compound  space group  method  cell volume per atom [A^3/atom]  expt.
BaTeO₃  P2₁/m  DFT-PBE  19.4  volume = 18.76 Å³/atom (diffraction)